First-principles data

PBE run on tetragonal In2Pb3O5F2 (space group I4/mmm, no. 139) (remark: doubtful) finished: lowest optical phonon at the zone centre (negative if imaginary) = -149.6 cm⁻¹
LDA run on SnGe3 (space group P3m1), +1.5% biaxial strain in the (11-20) plane finished: volume = 25.5 Å³ per atom
SevenNet-l3i5+D3(BJ) (machine-learned potential) run on rhombohedral MgGaScO4 (space group R3m, no. 160) finished: bulk modulus = 156 GPa
PBEsol run on LaZn5 (space group P6/mmm) finished: resistivity times mean free path, ρλ (along c) = 12.62 10⁻¹⁶ Ω m²
r²SCAN run on tetragonal Ge2CO2 (space group I-4m2, no. 119), under biaxial strain of -2.4% in the (001) plane, other dimensions fixed finished: theoretical smallest direct gap = 2.076 eV
PBE0@PBE run on tetragonal Sn5PbBa4O15 (space group P4/mmm, no. 123), strained +6.75% in shear between [100] and [001] finished: theoretical band gap = 3.18 eV
rigid-ion Morse (force field) run on tetragonal TiZrSr2O6 (space group I4/m, no. 87), (100) plane strained biaxially by -0.75% finished: energy relative to the unstrained cell = 1.510 meV/atom, mean in-plane stress, positive in tension = -2.488 GPa
revPBE run on In3NPAs (space group P3m1) finished: elastic constant C33 = 116.3 GPa, elastic constant C44 = 23.81 GPa, Poisson's ratio (Hill average) = 0.311, Vickers hardness (empirical estimate) = 3.781 GPa, longitudinal speed of sound in a polycrystal = 4.196 km/s, transverse speed of sound in a polycrystal = 2.199 km/s
LDA run on trigonal GeSi4C4Sn (space group P3m1, no. 156) (remark: doubtful: it includes the strain energy of another functional's geometry) finished: energy of formation = 0.27 eV per atom
PBE run on trigonal NiPtAg2 (space group P3m1, no. 156) finished: Drude plasma energy (along c) = 4.561 eV, resistivity times mean free path, ρλ (mean over directions) = 10.17 10⁻¹⁶ Ω m², resistivity times mean free path, ρλ (in the basal plane) = 8.626 10⁻¹⁶ Ω m², resistivity times mean free path, ρλ (along c) = 15.86 10⁻¹⁶ Ω m²
PBE+D3(BJ) run on trigonal ordered SnS0.5Se1.5 (space group P3m1, no. 156), (0001) plane strained biaxially by -0.75% finished: energy relative to the unstrained cell = 1.131 meV/atom, mean in-plane stress, positive in tension = -0.954 GPa
PBEsol run on trigonal CrHfCN (space group P3m1, no. 156) finished: volume = 10.0 Å³ per atom
PET-OMat-S (machine-learned potential) run on orthorhombic Al2Ru4NbTi (space group Pmm2, no. 25) finished: energy of formation = -0.38 eV per atom
PET-OMat-S (machine-learned potential) run on cubic GaCuBaH6 (space group F-43m, no. 216) finished: bulk modulus = 54 GPa
PBE run on orthorhombic TiNbSi2 (space group Pmmm, no. 47) finished: theoretical band gap = 0.00 eV
MACE-MPA-0 (machine-learned potential) run on tetragonal ZnCd2S3 (space group I-4m2, no. 119), uniaxially strained by +1% along [100] finished: energy relative to the unstrained cell = 0.424 meV/atom, uniaxial stress, positive in tension = 0.559 GPa
r²SCAN run on monoclinic ordered NbAs0.75P0.25 (space group C2, no. 5) finished: lattice constant a = 4.848 Å, lattice constant b = 11.67 Å, lattice constant c = 4.850 Å, density = 7.594 g/cm³, mean distance to the nearest neighbour = 2.585 Å, β of the conventional cell = 90.24 °
PBEsol run on trigonal Mg6S5Te (space group P3m1, no. 156) finished: energy of formation = -1.29 eV per atom
r²SCAN run on cubic caesium antimonide (space group Fm-3m, no. 225), pressurized to 2 GPa finished: theoretical band gap = 1.12 eV [lab value: Cs3Sb (DO3, Fm-3m) at ambient pressure: band gap = 1.6 eV]
LAK run on hexagonal CoRu2Ni (space group P-6m2, no. 187), in the unit cell of MoRu2Co finished: net moment = 1.39 μB per atom
PET-OMat-S (machine-learned potential) run on hexagonal SnGaHf6 (space group P-6m2, no. 187) finished: volume = 21.0 Å³ per atom
PET-MAD-S 1.6 (machine-learned potential) run on HfO2 (space group Pca21), -2.4% uniaxial strain along [010] finished: volume = 11.0 Å³ per atom [lab value: unstrained HfO2 (P21/c): volume = 11.53 Å³/atom (diffraction)]
GFN1-xTB (tight binding) run on wurtzite boron phosphide, (0001) plane strained biaxially by -1% finished: lowest optical phonon at the zone centre (negative if imaginary) = 192.1 cm⁻¹
LDA run on trigonal AlIn5P4As2 (space group P3m1, no. 156), under biaxial strain of -3% in the (0001) plane, other dimensions fixed finished: theoretical band gap = 0.53 eV